GaInP₂ (Pmc2₁), 1:1 superlattice by DFT-LDA => average electron effective mass 0.09 m₀ [expt.: GaInP2 (alloy, F-43m): electron mass = 0.092 m_e (film, optically detected cyclotron resonance)]
Ni2GeSi (P21) by MACE-MPA-0 (machine-learned potential) => GH 44.59 GPa, polycrystalline Young's modulus (Hill) 122.2 GPa, maximum zone-centre phonon frequency ω_max of the modelled cell 338.9 cm⁻¹
CdMgSe₄Zn₂ (P4̄2m) by DFT (PBE) => direction-averaged hole mass mh (harmonic mean) 0.277 m₀
Mo₄NbTaTi₂ (P2/m), 1:1 superlattice by LDA+SOC => theoretical VBM–CBM gap 0.0 eV
AlGaInN₃ (Pmm2), 1:1 superlattice by DFT (PBE) => direction-averaged hole mass mh (harmonic mean) 0.481 m₀, GH 87.05 GPa, polycrystalline Young's modulus (Hill) 220.9 GPa
AsBiNb₃P₂Ta (Pmm2), 1:1 superlattice by DFT (PBE) (remark: doubtful: it includes the strain energy of another functional's geometry) => ΔEf -0.5 eV/atom
SiSSe, sheet, two layers, parallel, Se over S by PBE+D3(BJ) => binding energy per unit area between the two layers 0.237 J m⁻²
GaTe, sheet by PET-OMat-S+D3(BJ) (machine-learned potential) => ΔEf -0.2 eV/atom